HISS+SOC predicts that BaAu₂O₄ (space group I4₁/a) has a cell volume per atom of 15.1 Å3/atom. Experimentally, BaAu2O4 (I41/a) has a volume of 15.14 Å³/atom (diffraction).

optB88-vdW predicts that AuAl (space group P4/nmm) has a cell volume per atom of 17.4 Å3/atom.

DFT (LDA) gives In₃SbSe₂ (space group Immm) (at 0.5 GPa) a cell volume per atom of 24.6 Å3/atom.

vdW-DF-cx predicts that B1 MgO (under biaxial strain of +1.2% in the (110) plane) has a cell volume per atom of 9.9 Å3/atom. Measurements on unstrained MgO (Fm-3m) find a volume of 9.34 Å³/atom (296 K, diffraction).

HSE12s+SOC predicts that LaNi4Ga (space group Cmmm) has a cell volume per atom of 14.6 Å3/atom.

HSE06+D3 gives ScInS₃ (space group P2₁/m) (-0.75% [010] uniaxial strain) a cell volume per atom of 24.6 Å3/atom.

DFT-r2SCAN gives Ta3TiCo2 (space group Fmm2) a cell volume per atom of 15.1 Å3/atom.

DFT-r2SCAN predicts that Ag₂ZnCl₄ (space group I4̄) has a cell volume per atom of 25.6 Å3/atom.

PET-OMat-S (machine-learned potential) gives Al₅N₂P₃ (space group R3m) a cell volume per atom of 16.4 Å3/atom.

DFT-r2SCAN predicts that HfSc₃In₄ (space group I4/mmm) has a cell volume per atom of 22.0 Å3/atom.

HSEsol gives CaMg₂PdPt (space group Cmcm) a cell volume per atom of 20.3 Å3/atom.

PET-OMAD-S (machine-learned potential) predicts that Cs₂SnHgI₆ (space group R3̄) has a cell volume per atom of 43.0 Å3/atom.

WC predicts that RbC₂N₂Br (space group C2/m) has a cell volume per atom of 29.2 Å3/atom.

DFT-r2SCAN predicts that CaWO₃ (space group R3̄c) has a cell volume per atom of 11.9 Å3/atom.

HISS predicts that SrGeCl₆ (space group Fm3̄m) has a cell volume per atom of 34.3 Å3/atom.

SevenNet-l3i5 (machine-learned potential) gives V2WTi2 (space group R-3m) a cell volume per atom of 15.3 Å3/atom.

optB88-vdW predicts that TiAl3-type Pd₃In (space group I4/mmm) (+1.5% [110] uniaxial strain) has a cell volume per atom of 16.5 Å3/atom.

SOGGA predicts that Rb2CaMgAs2 (space group P-4m2) has a cell volume per atom of 30.7 Å3/atom.

DFT-HSE06 gives ordered In₂.₅Ga₀.₅S₄ (space group I4̄) (+1% [110] uniaxial strain) a cell volume per atom of 23.5 Å3/atom.

BEEF-vdW gives ZrRuNiIn (space group F4̄3m) a cell volume per atom of 16.8 Å3/atom.

SevenNet-0+D3(BJ) (machine-learned potential) predicts that WSSe (space group R3m) has a cell volume per atom of 18.5 Å3/atom.

DFT-r2SCAN gives ZrAl₂Si₂ (space group P3̄m1) a cell volume per atom of 18.1 Å3/atom.

DFT-r2SCAN gives CdPbSSe (space group P3m1) a cell volume per atom of 31.5 Å3/atom.

MACE-MPA-0 (machine-learned potential) predicts that SrInSnH (space group P3m1) has a cell volume per atom of 24.2 Å3/atom.